DFT results

titania (TiO2) (space group Ibam) / rigid-ion Morse (force field) / average volume per atom 17 Å^3/atom; vs experiment: TiO2 (P42/mnm): volume = 10.38 Å³/atom (diffraction)
SmLa2O4Br (space group P4/mmm) / HSE06 / average volume per atom 19 Å^3/atom
WMoN2 (space group P3m1) / PBEsol / bulk modulus K 301 GPa
SrAgBi (space group I41md) / PET-OMat-S (machine-learned potential) / enthalpy of formation -0.5 eV per atom
MnAu2 (space group I4/mmm), at the lattice parameters of TiAu2 / HISS / minimum optical phonon frequency ω_min at the Γ point (imaginary modes negative) 99.67 cm⁻¹
wurtzite-kesterite CZSiS, biaxially strained by +2.4% in the (100) plane, cell otherwise fixed / r2SCAN / strain-induced change in total energy 11.79 meV per atom / average in-plane stress (σxx + σyy)/2 (tensile > 0) 4.156 GPa
Cd2SSe (space group P-4m2) / PBEsol / minimum optical phonon frequency ω_min at the Γ point (imaginary modes negative) 37.31 cm⁻¹
VMo2TaS8 (space group Pmm2), strained +1.5% in shear between [010] and [100] / r²SCAN+rVV10+SOC / average DOS within approximately ±0.4 eV of the Fermi level 0.463 states/eV per atom
Hf2Ta2Al3 (space group P6/mmm) / HSE06 / bulk modulus K 146 GPa
tetradymite-type Bi2Te2Se (space group R-3m), uniaxially strained by +3% along [1-100] / GW (G₀W₀@r²SCAN) / calculated bandgap 0.5 eV; vs experiment: unstrained Bi2Te2Se (kawazulite, rhombohedral tetradymite-type, R-3m): band gap = 0.3 eV (single crystal, 295 K, infrared reflectance with Kramers-Kronig analysis)
Li2Mg2SbP (space group P4mm) / HSE06 / mass density 2.789 g/cm3 / avg. NN distance rNN 2.622 Å / lattice parameter a 4.339 Å / c-axis lattice parameter 6.806 Å / mean P-site bond distance (CN = 9) 2.866 Å
Ti2Au3 (space group P4/nmm) / PBEsol / bulk modulus K 171 GPa
B2NP (space group P-4m2) / MS2 / reciprocal of the direction-averaged inverse hole effective mass 0.307 m_0
SrPb3Se4 (space group Cmmm) / PBEsol (remark: doubtful) / reciprocal of the direction-averaged inverse hole effective mass 0.116 m_0
chalcopyrite magnesium silicon diphosphide (space group I-42d), +3% strain along [100], no Poisson relaxation / M06-SX / calculated bandgap 2.0 eV; vs experiment: unstrained MgSiP2 (chalcopyrite, I-42d): band gap = 2.34 eV (UV-vis-NIR transmittance)
Ga5P2AsSb2 (space group I-4m2) / GAM (remark: without LO-TO splitting) / ω_max(Γ) 329 cm⁻¹
HfTi2InB (space group P4/mmm) / PBEsol / average DOS within approximately ±0.2 eV of the Fermi level 0.676 states/eV per atom / Hill shear modulus 95.87 GPa / Hill-averaged Young's modulus 232.1 GPa / elastic constant C11 295.4 GPa / elastic constant C12 58.85 GPa / elastic constant C13 43.06 GPa
Sn2SeS3 (space group R-3m), biaxial ε∥ = -1.2%, (0001) plane / SCAN+rVV10 / calculated bandgap 1.0 eV
CsRbF2 (space group P4/mmm) / PBEsol (remark: without LO-TO splitting) / ω_max(Γ) 238 cm⁻¹
Ga3PAsSb (space group Cm) / SOGGA / calculated bandgap 0.0 eV
magnesium tungsten oxide (MgWO4) (space group I4_1/a) / LDA+U (remark: doubtful) / reciprocal of the direction-averaged inverse hole effective mass 1.879 m_0
Rb2YScS4 (space group P2/m) / PBEsol / static dielectric constant κ 14
ScGe2SbSe2S3 (space group Cm) / PBEsol (remark: doubtful) / average electron effective mass 0.21 m_0
HfZrGeN (space group P-6m2), at the lattice parameters of HfZrSnN / r2SCAN / avg. NN distance rNN 2.469 Å / mean Ge-site bond distance (CN = 12) 3.141 Å
Na2AuPO4 (space group I-42m), at the lattice parameters of Na2AgPO4 / r²SCAN0+SOC / calculated bandgap 2.8 eV
CaMgAsCl (space group R-3m) / DD-r²SCANH / calculated minimum direct band gap 4.166 eV
SrMgO4 (space group C2) / r2SCAN / minimum optical phonon frequency ω_min at the Γ point (imaginary modes negative) 150.1 cm⁻¹ / one-third of the trace of the high-frequency dielectric tensor 3.128 / directionally averaged long-wavelength refractive index 1.769
ZnInGa (space group P4/nmm) / PBEsol / average DOS within approximately ±0.2 eV of the Fermi level 0.380 states/eV per atom
La2GaSi2Ge (space group P-6m2) / PET-OMat-S (machine-learned potential) / Hill shear modulus 32.16 GPa / Hill-averaged Young's modulus 82.64 GPa / elastic constant C11 96.51 GPa / elastic constant C12 56.54 GPa / elastic constant C13 42.57 GPa / elastic constant C33 99.91 GPa
NbReSe2Te2 (space group P3m1) / r²SCAN+rVV10 / average volume per atom 24 Å^3/atom
InYSn2 (space group P4/mmm) / PET-MAD-S 1.6 (machine-learned potential) / minimum optical phonon frequency ω_min at the Γ point (imaginary modes negative) 52.64 cm⁻¹
Ag2In (space group Cmcm), biaxial ε∥ = -0.75%, (001) plane / HSE06 / average DOS within approximately ±0.2 eV of the Fermi level 0.247 states/eV per atom / strain-induced change in total energy 0.780 meV per atom / average in-plane stress (σxx + σyy)/2 (tensile > 0) -0.728 GPa